Simulation summary

Task: estimate the PBE0 result for orthorhombic cesium silver vanadium sulfide Cs₂AgVS₄ [#70].
Answer: calculated energy gap 3.2 eV

Task: estimate the r2SCAN+D4 result for Li2In2SiS6 [Cc].
Answer: calculated energy gap 2.6 eV
When it is measured, the band gap is 3.61 eV.

Task: estimate the PBE0 result for GdFeO₃ perovskite.
Answer: calculated energy gap 4.4 eV
Experimentally, GdFeO3 (Pnma) has a band gap of 2.21 eV (powder, UV-vis absorption).

Q: What does CAM-B3LYP give for orthorhombic strontium bismuth oxide Sr₂Bi₂O₅ [#62] (geometry optimized with r2SCAN)?
A: The calculated energy gap is 6.0 eV.

Q: What does B3LYP give for claudetite I (As₂O₃) (remark: it relaxed far from the starting structure)?
A: The calculated energy gap is 6.0 eV.
Experiment gives As2O3 (P21/c) a band gap of 4.0 eV (monoclinic).

Q: What does PBE0 give for CsGdCdSe3 [Cmcm]?
A: The calculated energy gap is 3.8 eV.
When CsGdCdSe3 (Cmcm) is measured, the band gap is 2.54 eV (single crystal, (001) face).

Task: estimate the r2SCAN0 result for orthorhombic KIn(TeO₃)₂ [#62].
Answer: calculated energy gap 5.2 eV

Task: estimate the r2SCAN0 result for zinc-blende InAs (based on the r²SCAN-rVV10 crystal structure).
Answer: calculated energy gap 1.2 eV
When it is measured, the band gap is 0.36 eV (cubic, 300 K).

Q: What does DFT-HSE06 give for calcite-type VBO₃ (based on the r²SCAN + U crystal structure)?
A: The calculated energy gap is 2.8 eV.

Q: What does G0W0@r2SCAN give for rhombohedral Tl₃AsSe₃ [#160] (based on the r²SCAN-rVV10 crystal structure)?
A: The calculated energy gap is 1.3 eV.
Measurements on it find a band gap of 1.3 eV.

Q: What does PBEsol with Hubbard-I f levels give for orthorhombic LiEuPSe₄ [#40] (based on the r²SCAN-rVV10 crystal structure) (remark: probably, if the other bands' is wider than in PBEsol)?
A: The calculated energy gap is 2.0 eV.
When it is measured, the band gap is 2.0 eV.

Task: estimate the DFT-PBEsol result for BaB6 [Pm-3m].
Answer: calculated energy gap 0.0 eV